DFT-LDA gives tetragonal cobalt digermanide (P42/mnm) (remark: doubtful: it includes the strain energy of another functional's geometry) a formation energy of -0.13 eV per atom. HSE06 hybrid DFT gives trirutile WV2O6 (+1.5% strain applied along the [100] axis) (remark: doubtful) a calculated band gap of 1.38 eV. PET-MAD-S 1.6 (machine-learned potential) predicts that TaSiC2 (P3m1) has a shear modulus (Hill average) of 96.99 GPa, a Young's modulus (Hill average) of 251.7 GPa, an elastic constant C11 of 352.2 GPa, an elastic constant C12 of 90.15 GPa, an elastic constant C13 of 159.6 GPa and an elastic constant C33 of 348.0 GPa. DFT (PBEsol) gives orthorhombic Co2Au5Si (Pbam) a magnetic moment of 0.23 μB per atom. PET-OMat-S (machine-learned potential) predicts that orthorhombic Co2Pt6Ni (Fmmm) has a shear modulus (Hill average) of 86.71 GPa, a Young's modulus (Hill average) of 227.8 GPa, a Poisson's ratio (Hill average) of 0.313, a longitudinal speed of sound in a polycrystal of 4.262 km/s, a transverse speed of sound in a polycrystal of 2.222 km/s and an elastic Debye temperature of 306.0 K. r2SCAN+D4 gives monoclinic C6H8P2O4 (P21/c) a calculated smallest direct gap of 3.117 eV. PBEsol+DMFT gives orthorhombic BaCaRu2O6 (Pmn21) (pressurized to 2.5 GPa) a largest lasting moment of a d shell in the paramagnet of 1.153 μB, a largest instantaneous moment of a d shell of 1.834 μB and a mass enhancement of the quasiparticles of 2.381. HSE06 hybrid DFT predicts that orthorhombic Au2GaPb2 (Cmc21) has a calculated band gap of 0.00 eV. HSE06 hybrid DFT gives Ca3YPt4 (I4/mmm) (-0.75% uniaxial strain along [001]) a calculated band gap of 0.00 eV. DFT (PBEsol) predicts that tetragonal NiTeO (P4/nmm) has a formation energy of -0.37 eV per atom. HSE06 hybrid DFT predicts that trigonal BeCdHgS3 (P3m1) has an electron effective mass of 0.18 electron masses. r2SCAN+rVV10 gives trigonal TiZr2Se3Te3 (P3m1) a formation energy of -1.19 eV per atom. r2SCAN meta-GGA gives CdPb4Se3Te2 (Cm) an electron effective mass of 0.17 electron masses. Experimentally, Sn2Cu5S7 (C2) has a volume of 19.59 Å³/atom (293 K, diffraction). WC gives monoclinic Sn2Cu5S7 (C2) a volume of 19.4 Å³ per atom. LDA (VWN) gives cubic Co2NiAl (Fm-3m) (+1.6% strain applied along the [111] axis) a calculated band gap of 0.00 eV. HSE06 hybrid DFT predicts that hexagonal Zr2Rh2GaAl (P-6m2) has a formation energy of -0.93 eV per atom. PET-OMAD-S (machine-learned potential) gives rhombohedral Mg3Pb4S3Se4 (R3m) a bulk modulus of 57 GPa. DFT (PBEsol) gives orthorhombic In3GaP4 (Amm2) (under biaxial strain of +0.75% in the (001) plane) an electron effective mass of 0.06 electron masses. In the lab, unstrained Gd2O3 (cubic, Ia-3) shows a refractive index of 1.96 (single crystal, at 589 nm, 298 K). HSE06+BSE predicts that hexagonal Gd2O3 (P-3m1) (+3.6% shear strain between [11-20] and [1-100]) (remark: doubtful) has a binding energy of the lowest direct exciton of 0.731 eV and a refractive index at 589 nm with excitons of 2.102. As measured, C6Cl2N2S4 (P21/c) at ambient pressure has a volume of 16.90 Å³/atom (293 K, diffraction). r2SCAN+D3(BJ) predicts that monoclinic C6Cl2N2S4 (P21/c) (pressurized to 4 GPa) has a volume of 14.1 Å³ per atom. DFT (PBEsol) predicts that tetragonal CsLaSn2O6 (P4/mmm) has a volume of 13.9 Å³ per atom. MACE-MPA-0+D3(BJ) (machine-learned potential) predicts that orthorhombic copper(I) dicyanamide (Cmcm) (remark: doubtful: it relaxed to a cell whose proportions differ from the given one's by over 8%) has a volume of 12.8 Å³ per atom. DFT-LDA predicts that orthorhombic Hf2NbAl (Cmcm) has a calculated band gap of 0.00 eV. Measurements on unstrained Cr2Se3 (R-3) find a volume of 19.49 Å³/atom (diffraction). DFT (PBEsol) predicts that Cr2Se3 (P-31c) (+3% biaxial strain in the (0001) plane) has a volume of 20.0 Å³ per atom.